Computed values

| Formula | Space group | Case | Theory | Remark | Result | experimental value |
|---|---|---|---|---|---|---|
| TiRu2IrO8 | Pmmm | - | SevenNet-0 (machine-learned potential) | - | bulk modulus 233 GPa | - |
| Li2MgSi2O6 | R-3 | at 3 GPa | PBE | - | lattice constant a 4.991 Å; lattice constant c 15.15 Å; density 2.901 g/cm³; mean distance to the nearest neighbour 1.716 Å; shortest distance from Li to its first shell of neighbours 2.014 Å; longest distance from Li to its first shell of neighbours 2.014 Å | - |
| KCo2O3 | R-3m | - | PBE+U | - | volume 14.6 Å³/atom | - |
| Hf2Ru3N5 | I4/mmm | - | PBE | doubtful: it includes the strain energy of another functional's geometry | formation energy -0.29 eV/atom | - |
| Mg2OS | P-6m2 | at a pressure of 10 GPa | PBEsol | - | volume 12.4 Å³/atom | - |
| SnPtS4 | - | isolated sheet | PBEsol | - | lattice constant a 3.593 Å; lattice constant b 6.206 Å; mean distance to the nearest neighbour 2.411 Å; height between the outermost atoms 2.797 Å | - |
| In5GaN6 | Pmm2 | - | r2SCAN | - | volume 14.8 Å³/atom | - |
| OsRuB4 | Pmm2 | +1% equibiaxial strain in (001) | MACE-MPA-0 (machine-learned potential) | - | energy relative to the unstrained cell 3.116 meV/atom; mean in-plane stress, positive in tension 5.390 GPa | - |
| Ag2MgHfSe4 | P-3m1 | - | PET-OMat-S (machine-learned potential) | - | shear modulus (Hill average) 9.73 GPa; Young's modulus (Hill average) 27.22 GPa; elastic constant C11 47.13 GPa; elastic constant C12 26.26 GPa; elastic constant C13 40.56 GPa; elastic constant C33 168.2 GPa | - |
| WMoS4 | - | sheet | PBE | - | electron affinity 5.60 eV | - |
| ordered Ge1.5Si1.5N4 | R3 | +1% strain applied along the [0001] axis | HSE06@PBE | - | computed band gap 4.22 eV | - |
| ordered Si1.5Ge0.5C | P3m1 | at a pressure of 2 GPa | PET-OMAD-S (machine-learned potential) | - | volume 12.8 Å³/atom | - |
| RbSrMnO3 | Cmce | - | PBE+U | - | net magnetic moment 0.67 μB/atom | - |
| Ga2B3N3As2 | Cm | at 6 GPa | PBE | - | lattice constant a 9.919 Å; lattice constant b 3.176 Å; lattice constant c 7.670 Å; density 5.554 g/cm³; mean distance to the nearest neighbour 1.735 Å; shortest distance from B to its first shell of neighbours 1.507 Å | - |
| BaPbTiSnO6 | P42/mmc | - | PBE | - | volume 13.5 Å³/atom | - |
| InGa4AsSb4 | R3m | -0.5% biaxial strain in the (11-20) plane | PBE | - | lattice constant a 4.379 Å; lattice constant c 53.64 Å; density 5.324 g/cm³; mean distance to the nearest neighbour 2.645 Å; shortest distance from Ga to its first shell of neighbours 2.491 Å; longest distance from Ga to its first shell of neighbours 2.688 Å | - |
| zinc blende hafnium mononitride | - | - | PBEsol | - | lattice constant a 4.879 Å; density 11.01 g/cm³; mean distance to the nearest neighbour 2.113 Å; shortest distance from N to its first shell of neighbours 2.113 Å; longest distance from N to its first shell of neighbours 2.113 Å | HfN (fcc, Fm-3m): density 13.94 g/cm³ |
| InScZnO4 | R3m | +2% biaxial strain parallel to (0001), zero out-of-plane strain | LDA | - | computed smallest direct gap 1.766 eV | - |
| Li4Nb3Mn3Te2O16 | Cm | +1.2% strain applied along the [010] axis | r2SCAN | not the ground state | volume 12.4 Å³/atom | - |
| PtCoPd | P3m1 | - | PBE | - | density 14.05 g/cm³; mean distance to the nearest neighbour 2.620 Å; lattice constant a 2.730 Å; lattice constant c 6.596 Å; mean distance from the Pt site to its 12 nearest neighbours 2.741 Å | - |
| TaSiC2 | P3m1 | -2.4% equibiaxial strain in (0001) | PBEsol | - | volume 11.7 Å³/atom | - |
| Ba2TiSnO6 | P4/mmm | -2.25% equibiaxial strain in (001) | PET-OMat-S (machine-learned potential) | - | volume 13.5 Å³/atom | - |
| Cd2Co3O5 | I-4m2 | - | PBEsol | - | net magnetic moment 0.84 μB/atom | - |
| In2AlP2Sb | Imm2 | +2% uniaxial strain along [001] | r2SCAN | doubtful | hole mass (harmonic mean over directions) 0.158 m_e | - |
| TiNbAl6 | Cmmm | -1% uniaxial strain along [100] | PET-OMat-S (machine-learned potential) | without LO-TO splitting | highest zone-center phonon frequency 388 cm-1 | - |
| GaAlO3 | Cc | - | PBE | - | formation energy -2.33 eV/atom | - |
| Sn2SiC | Pmm2 | - | r2SCAN | - | density of states within about 0.2 eV of the Fermi level 0.426 states/eV per atom; mean Fermi velocity 6.548 10⁵ m/s | - |
| Ga2Al2N3As | P3m1 | - | PBE+D4 | - | volume 13.2 Å³/atom | - |
| C54 titanium disilicide | - | +1% strain applied along the [001] axis | PBE | - | volume 14.3 Å³/atom | unstrained TiSi2 (Fddd): volume 14.14 Å³/atom (diffraction) |
| Ba2HfZrO6 | P4/mmm | - | PBE+D3(BJ)-ATM | - | elastic constant C33 314.1 GPa; elastic constant C44 87.76 GPa | - |
| BaTaO3 | Pm-3m | +2% equibiaxial strain in (111) | r²SCAN+rVV10 | - | volume 13.9 Å³/atom | - |
| Th2SbN2 | I4/mmm | - | PBEsol | - | lowest optical phonon at the zone centre (negative if imaginary) 68.58 cm⁻¹ | - |